With r2SCAN, we obtain for Mg₂CdAs₂ in I4₁/acd a calculated VBM–CBM gap of 1.1 eV. With HSE06, we obtain for KSbO(OH)₄ in P1̄ a calculated VBM–CBM gap of 5.2 eV. With HSEsol, we obtain for CdAlSiAs3 in P21 a calculated VBM–CBM gap of 1.9 eV. Calculations on MgCuAs in I-4c2 with HSE06 yield a calculated VBM–CBM gap of 0.7 eV. With DD-r2SCANH with spin-orbit coupling, we obtain for NaBa₄Ga₂B₈O₁₈Br₃ in P4₂nm a calculated VBM–CBM gap of 6.4 eV. Calculations on rutile GeO₂ with r2SCAN+rVV10 yield a calculated VBM–CBM gap of 2.6 eV. Experiment gives it a band gap of 4.68 eV (rutile, 10 K, optical absorption). With r2SCAN, we obtain for Hf₂TaPt₆ in Cmcm a calculated VBM–CBM gap of 0.0 eV. With HSE06, we obtain for Al₂O₂Se in Cmc2₁ a calculated VBM–CBM gap of 3.0 eV. With HSE06, we obtain for Hf3SnO8 in P2 a calculated VBM–CBM gap of 5.5 eV. Calculations on RbCdInSe₃ in C2/c with r2SCAN+rVV10 yield a calculated VBM–CBM gap of 1.8 eV. With r2SCAN, we obtain for Ca₅(BO₃)₃F in Cm a calculated VBM–CBM gap of 4.9 eV. With r2SCAN, we obtain for AgPa₃O₂N₄ in R3̄m a calculated VBM–CBM gap of 1.9 eV.